| compound | symmetry | system | method | remark | result | experimental value |
|---|---|---|---|---|---|---|
| W2Mo5 | - | (0001)-oriented film, thickness ≈ 13 Å, indexed as {111} in the underlying cubic cell | DFT (PBEsol) | - | lattice parameter along the a axis 4.430 Å; average nearest-neighbor distance 2.604 Å; separation of the outermost nuclei along the surface normal 11.24 Å | - |
| α-Bi2Pd | C2/m | Sn-for-Bi substitution (3-fold site), dopant: Sn, 12.5% | r2SCAN meta-GGA | - | lattice parameter along the a axis 12.77 Å; unit-cell edge length b 4.304 Å; lattice constant c 5.681 Å; average nearest-neighbor distance at the 3-coordinate dopant site 2.808 Å; atomic volume change ΔΩ/Ω_0 -1.567 % | - |
| wurtzite GaAs | P63mc | - | DFT (PBEsol) | - | lattice parameter along the a axis 4.010 Å; lattice constant c 6.609 Å; volumetric mass density 5.218 g/cm³; average nearest-neighbor distance 2.461 Å; min. internuclear distance 2.461 Å | a = 3.989, c = 6.564 Å (powder); GaAs (F-43m): density = 5.32 g/cm³ (semi-insulating) |
| epsilon-gallium selenide | - | Cd-for-Ga substitution (site 1 of 2), on 1 of 16 sublattice sites | PBE+D3(BJ) | - | lattice parameter along the a axis 3.814 Å; lattice constant c 15.65 Å; average nearest-neighbor distance at the 4-coordinate dopant site 2.588 Å; atomic volume change ΔΩ/Ω_0 0.148 % | - |
| ordered In0.5Ga0.5Se | P63mc | Ge-for-Ga substitution, 1-in-8 doping, with -1.5% equibiaxial strain parallel to (0001) | PBE+D3(BJ) | - | lattice parameter along the a axis 3.831 Å; lattice constant c 16.60 Å; average nearest-neighbor distance at the 4-coordinate dopant site 2.593 Å; atomic volume change ΔΩ/Ω_0 -0.066 % | - |
| chalcopyrite copper aluminum ditelluride | - | Ga-for-Al substitution, on 1 of 8 sublattice sites | DFT (PBEsol) | - | lattice parameter along the a axis 6.003 Å; lattice constant c 11.93 Å; average nearest-neighbor distance at the 4-coordinate dopant site 2.644 Å; atomic volume change ΔΩ/Ω_0 -0.002 % | - |
| Hf2ZrS2Se4 | Cm | - | r2SCAN+D3(BJ) | - | lattice parameter along the a axis 6.444 Å; unit-cell edge length b 11.17 Å; lattice constant c 6.112 Å; volumetric mass density 6.251 g/cm³; average nearest-neighbor distance 2.598 Å; angle β between the conventional lattice vectors a and c 90.08 degrees | - |
| GaSb (gallium antimonide) | I-4m2 | - | DFT (PBE) | - | lattice parameter along the a axis 5.548 Å; lattice constant c 3.137 Å; volumetric mass density 6.586 g/cm³; average nearest-neighbor distance 2.883 Å; min. internuclear distance 2.883 Å | GaSb (sphalerite, F-43m): density = 5.619 g/cm³ |
| Ga2AlBN4 | Pm | - | DFT (PBEsol) | - | lattice parameter along the a axis 4.271 Å; unit-cell edge length b 2.991 Å; lattice constant c 6.024 Å | - |
| O1-nickel dioxide | P-3m1 | Co-for-Ni substitution, 1-in-9 doping, with -0.5% equibiaxial strain parallel to (0001) | PBE+D3(BJ) | - | lattice parameter along the a axis 2.804 Å; lattice constant c 4.387 Å; average nearest-neighbor distance at the 6-coordinate dopant site 1.869 Å; atomic volume change ΔΩ/Ω_0 -0.485 % | - |
| ordered Hf0.5Ti0.5C | Pmmn | Mn-for-Ti substitution, on 1 of 8 sublattice sites | DFT (PBE) | doubtful: a missing or small moment may come from starting with too little spin, or none | lattice parameter along the a axis 3.171 Å; unit-cell edge length b 4.508 Å; lattice constant c 6.324 Å; average nearest-neighbor distance at the 6-coordinate dopant site 2.194 Å; atomic volume change ΔΩ/Ω_0 -1.039 % | - |
| chalcopyrite MgSnP2 | - | - | r2SCAN meta-GGA | - | lattice parameter along the a axis 5.893 Å; lattice constant c 11.49 Å | - |
| CsLiBr2 | P4/nmm | - | DFT (PBE) | - | lattice parameter along the a axis 5.230 Å; lattice constant c 10.14 Å; volumetric mass density 3.589 g/cm³; average nearest-neighbor distance 2.873 Å; avg. NN distance (Br) 2.636 Å | - |
| TaWS2Se2 | P3m1 | As-for-S substitution (next to 3 W), on 1 of 8 sublattice sites | PBE+D3(BJ) | - | lattice parameter along the a axis 3.305 Å; lattice constant c 12.27 Å; average nearest-neighbor distance at the 3-coordinate dopant site 2.543 Å; atomic volume change ΔΩ/Ω_0 0.251 % | - |
| Be3ZnO4 | Amm2 | - | DFT (PBEsol) | - | lattice parameter along the a axis 2.781 Å; unit-cell edge length b 6.724 Å; lattice constant c 7.198 Å; volumetric mass density 3.859 g/cm³; average nearest-neighbor distance 1.660 Å; min. internuclear distance 1.587 Å | - |
| Cu2O (cuprous oxide) | Pn-3m | N-for-O substitution, dopant: N, 25% | r2SCAN meta-GGA | - | lattice parameter along the a axis 4.244 Å; average nearest-neighbor distance at the 4-coordinate dopant site 1.813 Å; atomic volume change ΔΩ/Ω_0 -0.888 % | - |
| rhombohedral BaTiO3 | R3m | - | DFT (PBE) | - | lattice parameter along the a axis 5.727 Å; lattice constant c 7.070 Å; volumetric mass density 5.786 g/cm³; average nearest-neighbor distance 2.052 Å; mean separation ⟨d⟩ between barium and its 12 closest neighbors 2.874 Å | a = 5.655, c = 6.953 Å (diffraction); BaTiO3 (P4mm): density = 6.02 g/cm³ (300 K) |
| TiPtS2Se2 | P-3m1 | Fe-for-Pt substitution, on 1 of 4 sublattice sites | rev-vdW-DF2 | - | lattice parameter along the a axis 3.523 Å; lattice constant c 10.85 Å; average nearest-neighbor distance at the 6-coordinate dopant site 2.292 Å; atomic volume change ΔΩ/Ω_0 -2.948 % | - |
| ordered Hf0.25Zr0.75O2 | Pmm2 | Y-for-Zr substitution (site 1 of 2), on 1 of 6 sublattice sites | DFT (PBEsol) | - | lattice parameter along the a axis 3.626 Å; unit-cell edge length b 7.229 Å; lattice constant c 5.158 Å; average nearest-neighbor distance at the 4-coordinate dopant site 2.249 Å; atomic volume change ΔΩ/Ω_0 2.233 % | - |
| ordered Sn0.5Ge0.25Si0.25O2 | Cmmm | In-for-Sn substitution, on 1 of 4 sublattice sites | r2SCAN meta-GGA | - | lattice parameter along the a axis 6.380 Å; unit-cell edge length b 6.543 Å; lattice constant c 6.006 Å; average nearest-neighbor distance at the 6-coordinate dopant site 2.108 Å; atomic volume change ΔΩ/Ω_0 1.525 % | - |
| MoNbTe4 | P-6m2 | W substituting for Mo, 1 in 4 | rev-vdW-DF2 | - | lattice parameter along the a axis 3.605 Å; average nearest-neighbor distance at the 6-coordinate dopant site 2.746 Å; atomic volume change ΔΩ/Ω_0 0.137 % | - |
| ordered Cs2Hf0.5Zr0.5I6 | R-3m | - | DFT (PBEsol) | - | lattice parameter along the a axis 8.159 Å; lattice constant c 39.89 Å; volumetric mass density 5.034 g/cm³; average nearest-neighbor distance 3.112 Å; avg. NN distance (I) 2.837 Å | - |
| cubic perovskite barium zirconate | - | N-for-O substitution, dopant: N, 16.7% | DFT (PBEsol) | - | lattice parameter along the a axis 4.219 Å; average nearest-neighbor distance at the 2-coordinate dopant site 2.174 Å; atomic volume change ΔΩ/Ω_0 2.006 % | - |
| NiAl2 | Immm | - | DFT (PBE) | - | lattice parameter along the a axis 3.164 Å; unit-cell edge length b 3.217 Å; lattice constant c 7.975 Å; volumetric mass density 4.609 g/cm³; average nearest-neighbor distance 2.550 Å; min. internuclear distance 2.532 Å | - |
| 2H delafossite copper indium oxide | - | - | DFT-LDA | - | lattice parameter along the a axis 3.277 Å; lattice constant c 11.43 Å; volumetric mass density 6.574 g/cm³; average nearest-neighbor distance 1.894 Å; min. internuclear distance 1.804 Å | - |
| Ba2TiRuO6 | Fm-3m | V substituting for Ti, 1 in 4 | DFT (PBEsol) | - | lattice parameter along the a axis 7.919 Å; average nearest-neighbor distance at the 6-coordinate dopant site 1.939 Å; atomic volume change ΔΩ/Ω_0 -0.690 % | - |
| Al3PAs2 | Imm2 | - | DFT (PBE) | - | lattice parameter along the a axis 4.001 Å; unit-cell edge length b 11.99 Å; lattice constant c 5.651 Å; volumetric mass density 3.206 g/cm³; average nearest-neighbor distance 2.419 Å; min. internuclear distance 2.389 Å | - |
| Cs2SiF6 (cesium hexafluorosilicate) | Fm-3m | - | DFT (PBEsol) | - | lattice parameter along the a axis 8.836 Å; volumetric mass density 3.928 g/cm³; average nearest-neighbor distance 2.040 Å; mean separation ⟨d⟩ between cesium and its 12 closest neighbors 3.162 Å | a = 8.89 Å (K2PtCl6 type (J1_1)) |
| Ge7C | P-3m1 | B-for-C substitution, dopant: B, 25% | DFT (PBEsol) | - | lattice parameter along the a axis 3.826 Å; lattice constant c 25.49 Å; average nearest-neighbor distance at the 4-coordinate dopant site 2.215 Å; atomic volume change ΔΩ/Ω_0 0.354 % | - |
| InN (indium nitride) | - | S-for-N substitution, on 1 of 18 sublattice sites | DFT (PBE) | - | lattice parameter along the a axis 3.617 Å; lattice constant c 5.866 Å; average nearest-neighbor distance at the 4-coordinate dopant site 2.528 Å; atomic volume change ΔΩ/Ω_0 3.270 % | - |
| beta-silicon nitride | P63/m | Sn-for-Si substitution, on 1 of 12 sublattice sites | DFT (PBE) | - | lattice parameter along the a axis 7.760 Å; lattice constant c 2.970 Å; average nearest-neighbor distance at the 4-coordinate dopant site 1.986 Å; atomic volume change ΔΩ/Ω_0 4.226 % | - |
| ThSbTe | P4/nmm | - | r2SCAN meta-GGA | - | lattice parameter along the a axis 4.451 Å; lattice constant c 9.172 Å | - |